Simulation summary

- rock salt magnesium sulfide: DFT (PBEsol) average electronic part of the relative permittivity 5.479 [experiment: electronic permittivity = 5.11 (rock-salt)]
- Cs2GeF6 [Fm-3m]: BLYP average electronic part of the relative permittivity 2.073, zero-frequency electronic refractive index (directional average) 1.440, extraordinary minus ordinary refractive index 0.000
- trigonal ordered Mg0.5Cd0.5Se [P3m1]: DFT (PBE) (remark: doubtful) average electronic part of the relative permittivity 5.834, zero-frequency electronic refractive index (directional average) 2.415
- tetragonal germania, +2% equibiaxial strain in (001), other strain components zero: DFT (PBE) (remark: doubtful) average electronic part of the relative permittivity 4.790, zero-frequency electronic refractive index (directional average) 2.189 [experiment: unstrained GeO2 (P42/mnm): electronic permittivity = 4.4 (along c); unstrained GeO2 (tetragonal, rutile, P42/mnm): refractive index = 2.05]
- defect chalcopyrite cadmium indium telluride, ε_[001] = +1.6%, uniaxial: DFT (PBEsol) (remark: doubtful) average electronic part of the relative permittivity 10.53, zero-frequency electronic refractive index (directional average) 3.244
- wurtzite gallium phosphide: DFT (PBEsol) (remark: doubtful) average electronic part of the relative permittivity 10.37, zero-frequency electronic refractive index (directional average) 3.220 [experiment: GaP (F-43m): electronic permittivity = 9.1 (optical dielectric constant), refractive index = 3.31 (typical value)]
- trigonal InAl2N3 [P3m1], -4.5% equibiaxial strain in (0001), other strain components zero: DFT (PBEsol) (remark: doubtful) average electronic part of the relative permittivity 5.607
- rhombohedral YSc3GaN5 [R3m]: DFT (PBE) (remark: doubtful) average electronic part of the relative permittivity 10.75, zero-frequency electronic refractive index (directional average) 3.279
- rhombohedral ordered GaSe0.5S0.5 [R3m], +3.38% [1-100]/[0001] shear strain: PBE+D3(BJ) (remark: doubtful) average electronic part of the relative permittivity 7.268, zero-frequency electronic refractive index (directional average) 2.696 [experiment: unstrained GaSe0.5S0.5 (alloy, P63/mmc): electronic permittivity = 6.21 (single-oscillator fit of optical refractive index)]
- trigonal Mg3PSb [P3m1]: DFT (PBEsol) (remark: doubtful) average electronic part of the relative permittivity 12.17, zero-frequency electronic refractive index (directional average) 3.489
- cubic ordered Sn0.5Si0.5O2 [F-43m], at the lattice parameters of TiSiO4: DFT (PBE) average electronic part of the relative permittivity 2.150
- trigonal Ti2Si3C5 [P3m1], +1% strain along the [0001] axis, no transverse cell relaxation: r2SCAN meta-GGA average electronic part of the relative permittivity 10.39, zero-frequency electronic refractive index (directional average) 3.223